Calculated properties

* As2Te3 [No. 5]: rev-vdW-DF2 cell volume per atom 29.4 Å³ per atom; vs observed: As2Te3 (C2/m): volume = 28.25 Å³/atom (diffraction)
* KScS2 [No. 166]: PBE net spin moment 0.00 μ_B/atom